- MoSe₆Te₂W₃ (P6̄m2, hexagonal): rev-vdW-DF2 calculated largest energy gap near the Fermi level 0.224 eV, calculated energy of the lowest unoccupied state relative to the highest occupied state 0.224 eV
- AlSb (aluminum antimonide) (F4̄3m, cubic), neutral antimony-site vacancy (V_Sb), periodic cell with 32 atoms: PBEsol calculated largest energy gap near the Fermi level 0.408 eV, calculated energy of the lowest unoccupied state relative to the highest occupied state 0.000 eV; vs experimental value: undoped AlSb (F-43m): band gap 1.58 eV (indirect)
- ordered Ta₁.₅Nb₀.₅O₅ (Amm2, orthorhombic), substitutional hydrogen impurity at the oxygen site (H_O) (site 3 of 6), site fraction 1/20: PBEsol calculated largest energy gap near the Fermi level 2.847 eV, calculated energy of the lowest unoccupied state relative to the highest occupied state 0.000 eV
- CsI3 (Pnma), Te substituting for I (4-fold site), 1 in 24: HSE06@PBE calculated largest energy gap near the Fermi level 1.215 eV, calculated energy of the lowest unoccupied state relative to the highest occupied state 0.919 eV, total magnetization of the cell 1 Bohr magnetons, highest spin magnetic moment among all atomic sites 0.154 Bohr magnetons; vs experimental value: undoped CsI3 (Pnma): band gap 1.79 eV (single crystal)
- ordered Hf₀.₅Zr₀.₅O₂ (P2₁/m, monoclinic), neutral hafnium antisite on the zirconium site (Hf_Zr), periodic cell with 24 atoms: HSE06@PBE calculated largest energy gap near the Fermi level 6.314 eV, calculated energy of the lowest unoccupied state relative to the highest occupied state 6.314 eV
- GeO₈SiZn₄ (I4̄, tetragonal), neutral oxygen-site vacancy (V_O) (next to 1 Si), periodic cell with 28 atoms: PBE+D3 calculated largest energy gap near the Fermi level 2.521 eV, calculated energy of the lowest unoccupied state relative to the highest occupied state 2.521 eV
- ordered Na₀.₅K₀.₅Cl (P4/mmm, tetragonal), substitutional selenium impurity at the chlorine site (Se_Cl) (next to 2 K and 4 Na), site fraction 1/16: HSE06@PBE calculated largest energy gap near the Fermi level 2.973 eV, calculated energy of the lowest unoccupied state relative to the highest occupied state 1.690 eV, total magnetization of the cell 1 Bohr magnetons, highest spin magnetic moment among all atomic sites 0.363 Bohr magnetons
- ordered W₀.₅Mo₀.₅Te₂ (P6̄m2, hexagonal), substitutional chromium impurity at the tungsten site (Cr_W), site fraction 1/4: rev-vdW-DF2 (remark: doubtful) calculated largest energy gap near the Fermi level 0.658 eV, calculated energy of the lowest unoccupied state relative to the highest occupied state 0.658 eV
- Ga3Al3P5As (P3m1): r2SCAN calculated largest energy gap near the Fermi level 1.592 eV, calculated energy of the lowest unoccupied state relative to the highest occupied state 1.592 eV
- ordered ZrS₁.₅Se₀.₅ (P3m1, trigonal): HSE06 calculated largest energy gap near the Fermi level 1.087 eV, calculated energy of the lowest unoccupied state relative to the highest occupied state 1.087 eV
- rutile GeO2 (P42/mnm), neutral O vacancy, 48-atom cell: r2SCAN calculated largest energy gap near the Fermi level 2.267 eV, calculated energy of the lowest unoccupied state relative to the highest occupied state 2.267 eV; vs experimental value: undoped GeO2 (rutile, P42/mnm): optical gap 5.35 eV (direct-allowed transition)
- ordered Sc₀.₅In₀.₅N (Pmm2, orthorhombic), substitutional lead impurity at the indium site (Pb_In) (site 1 of 3), site fraction 1/6: PBEsol calculated largest energy gap near the Fermi level 0.361 eV, calculated energy of the lowest unoccupied state relative to the highest occupied state 0.000 eV